Computed values

ordered GaP₀.₂₅As₀.₇₅ (space group Amm2, No. 38)
functional: LDA
atomic volume: 21.6 Å³ per atom

Sn2S3Se, sheet
functional: LDA
electron affinity χ: 5.48 eV

Sb2S3, sheet
functional: HSE06@PBE
calculated minimum vertical band gap: 1.387 eV

Fe₂PtPdNi₄ (space group Pmmm, No. 47), (001) in-plane biaxial strain of +2%
functional: PBEsol
atomic volume: 12.1 Å³ per atom

scheelite-type NaO₄I
functional: GW (G0W0@PBE)
calculated bandgap: 4.23 eV

W5Ge4Si6 (space group Cm), -2% biaxial strain in the (001) plane
functional: PBEsol
calculated bandgap: 0.00 eV

NaAgCuF₄ (space group Pc, No. 7), sheared by +6.75% between the [010] and [001] axes
functional: PBEsol+U
maximum atom-resolved spin moment: 0.748 Bohr magnetons

ordered Mg₀.₅Zn₀.₅O (space group R3̄m, No. 166)
functional: LDA
atomic volume: 9.2 Å³ per atom

MnFe₂Ni₉ (space group P3̄m1, No. 164)
functional: SevenNet-0 (machine-learned potential)
GH: 58.20 GPa
VRH-averaged elastic modulus E: 157.6 GPa
elastic modulus C11: 274.0 GPa
elastic modulus C12: 143.7 GPa
elastic modulus C13: 126.3 GPa
elastic modulus C33: 277.7 GPa

diamond cubic Si (space group Fd-3m)
functional: GFN1-xTB (tight binding)
remark: without LO-TO splitting
top zone-centre optical mode: 440 cm-1
observed: highest zone-centre phonon 520 cm⁻¹ (diamond cubic, single crystal, micro-Raman)

Pb3Si5 (space group Pmm2), -0.5% uniaxial strain along [100]
functional: r²SCAN
atomic volume: 26.8 Å³ per atom

Hf₂Au (space group I4/mmm, No. 139), under uniaxial strain of -1.5% in the [100] direction
functional: PBEsol
DOS near EF (about ±0.2 eV): 0.355 states/eV per atom
mean Fermi speed: 5.089 10⁵ m/s
strain energy per atom: 1.926 meV atom⁻¹
axial stress under uniaxial loading (tensile positive): -2.183 GPa

ordered Hf₀.₅Zr₀.₅Si₀.₅Ge₀.₅ (space group Pm, No. 6)
functional: TPSS
ΔEf: -0.87 eV/atom

Ca₃SnCl₈ (space group P3m1, No. 156)
functional: LDA
bulk modulus B: 23 GPa

zinc metasilicate (space group Ibam, No. 72), under uniaxial strain of +0.75% in the [100] direction
functional: r²SCAN
me*: 0.47 mₑ

CdBe₃Te₄ (space group Cm, No. 8)
functional: PBEsol
atomic volume: 24.9 Å³ per atom